- beryllium iron nickel silicide BeFeNiSi, (110) film, ≈8-Å-thick layer: DFT-PBE (remark: doubtful) theoretical band gap 0.0 eV
- Cu2SeTe (space group Pmm2), sheet, 1 layer: PBE+D3(BJ) (remark: doubtful) work function 5.1 eV
- delafossite CuInO2 (space group R-3m), (10-10) surface, 3.9 Å film: RPBE work function 5.4 eV
- B20 nickel monosilicide(001) surface, film 6.8 angstroms in thickness: DFT-PBE DOS within ~0.2 eV of EF 0.388 states/eV per atom
- rhombohedral Bi (space group R-3m), Sb substituting for Bi, 12.5% Sb: DFT-r2SCAN (remark: doubtful: differences from other cells or methods may come from unequal k-meshes, smearings or other settings) cell parameter along the c axis 12.38 angstrom
- geikielite (MgTiO3) (space group R-3): RPBE (remark: doubtful: it includes the strain energy of another functional's geometry) ΔEf -2.8 eV/atom [measured: formation enthalpy = -1573 kJ/mol (geikielite, rhombohedral, 298 K)]
- magnesium zinc oxide Mg5ZnO6 (space group No. 8), neutral V_O center (site 5 of 6), 36-site supercell: DFT-PBEsol theoretical largest eigenvalue gap in the neighborhood of the Fermi level 1.518 eV, theoretical energy of the lowest unoccupied state relative to the highest occupied state 1.518 eV
- Ag3SbSe3 (space group No. 161), Cd_Sb center, 1/4 substitution: PET-MAD-S 1.6 (machine-learned potential) substitution energy -0.2 eV
- MoSi7C8 (space group No. 160): DFT-PBEsol DOS within ~0.4 eV of EF 0.140 states/eV per atom
- hexagonal close-packed titanium(11-20) surface, film 8.8 angstroms in thickness: DFT-PBEsol (remark: doubtful: it includes the strain energy of another functional's geometry) surface energy 2.3 J/m^2 [measured: Ti (P63/mmc): mean surface energy = 1.7 J/m²]
- ruthenium monoaluminide (RuAl), (110) film, t ≈ 8 Å, outermost Al atoms replaced with Ta: DFT-PBE theoretical band gap 0.0 eV
- 4H-carborundum: HSE06@PBE theoretical smallest direct gap 4.413 eV [measured: SiC (cubic, F-43m): smallest direct gap = 6.0 eV (300 K)]
- zirconium tin selenide ZrSnSe4 (space group No. 12), sheet, 4-layer-thick film: r2SCAN+rVV10 cleavage energy Ecl 0.3 J/m^2
- gold chromium oxide AuCrO2 (space group No. 166), (11-20) face, film 6.1 angstroms in thickness: DFT-PBE maximum local spin moment 2.693 μB
- thallium indium gallium carbide Tl3InGa2C3 (space group No. 189), (10-10) face, film 10.7 angstroms in thickness: DFT-PBEsol surface energy 1.1 J/m^2
- rock-salt lead monotelluride(110) surface (space group No. 225), film 11.6 angstroms in thickness: PET-MAD-S 1.6 (machine-learned potential) surface energy 0.4 J/m^2
- HfNb2CN2(001) surface (space group No. 71), film 9.4 angstroms in thickness: DFT-PBE (remark: doubtful: it includes the strain energy of another functional's geometry) surface energy 2.0 J/m^2
- Zr4CN3 (space group No. 221), neutral V_Zr center (next to 2 C and 4 N), 32-site supercell: DFT-PBEsol average outward displacement of the defect's nearest neighbors 0.076 angstrom, largest atomic shift in the host crystal 0.077 angstrom
- hafnium titanium molybdenum nitride Hf3Ti2MoN6 (space group No. 6): PET-OMAD-S (machine-learned potential) ΔEf -1.7 eV/atom
- CGeSi6(11-20) surface (space group No. 156), film 5.5 angstroms in thickness: DFT-PBE theoretical band gap 0.0 eV
- barium strontium titanium oxide BaSr2Ti3O9 (space group No. 164): rigid-ion Morse (force field) bulk modulus 166 GPa
- scheelite thorium orthogermanate: r2SCAN+D3(BJ)-ATM V/N 13 Å^3/atom [measured: ThGeO4 (I41/amd): volume = 14.24 Å³/atom (diffraction)]
- Ga2Al2NAs3 (space group No. 8): DFT-PBE ΔEf -0.4 eV/atom
- skippenite (Bi2Se2Te) (space group R-3m): r2SCAN+rVV10 effective mass of electrons 0.14 m0
- Ag3Zn3Sn2 intermetallic (space group No. 6), Al_Zn center (site 1 of 3), ε_biaxial = -0.5%, strain plane (010) in the ordered-cell basis, Al doping level 8.33%: DFT-PBEsol DOS within ~0.4 eV of EF 0.301 states/eV per atom
- wurtzite aluminium nitride(10-10) surface (space group No. 186), film 16.2 angstroms in thickness: DFT-PBE electron affinity χ 2.7 eV [measured: AlN (wurtzite, P63mc): electron affinity = 1.9 eV (298 K)]
- NaHg2 intermetallic (space group No. 191), (11-20) face, film 10.3 angstroms in thickness: DFT-PBEsol work function 3.7 eV
- aluminum indium phosphide Al3InP4 (space group No. 215): DFT-r2SCAN (remark: doubtful: it includes the strain energy of another functional's geometry) excess enthalpy over a mechanical mixture of F-43m AlP and F-43m InP 10.90 meV atom⁻¹
- BiSb7S6Se6, sheet: rVV10 (remark: doubtful) ionization energy 5.4 eV
- In2GeSiO7 (space group Cm), Al substituting for Ge, 1 in 4: r2SCAN+rVV10 theoretical largest eigenvalue gap in the neighborhood of the Fermi level 2.427 eV, theoretical energy of the lowest unoccupied state relative to the highest occupied state 0.752 eV
- SnGeS3Se (space group No. 12): DFT-PBEsol ΔEf -0.3 eV/atom
- NbWGe2Si2(100) surface (space group No. 12), film 4.1 angstroms in thickness: DFT-r2SCAN avg. NN distance rNN 2.527 angstrom, geometric slab thickness excluding atomic radii 3.066 angstrom, minimum interatomic distance 2.502 angstrom